Computed values

formula  space group  system  method  result  expt.
Pb9Si  R3m  -  PET-OMAD-S (machine-learned potential)  lowest optical phonon frequency at Γ (imaginary shown as negative) 12.02 cm⁻¹  -
NaCl-type INa  -  -1.5% uniaxial strain along [111]  PBE+D3  hole eff. mass (directional harmonic avg.) 0.793 m_e; strain energy 0.432 meV per atom; uniaxial stress (+ tensile, − compressive) -0.279 GPa  -
wurtzite AsIn  -  -  PBEsol0  computed Eg 1.17 eV  AsIn (wurtzite, P63mc): band gap 0.44 eV (nanostructure, 300 K, polarized photocurrent spectroscopy)
AsSbSeTe2  -  two-dimensional crystal, +1.5% biaxial strain in its plane  DFT-HSE06  computed Eg 0.91 eV  -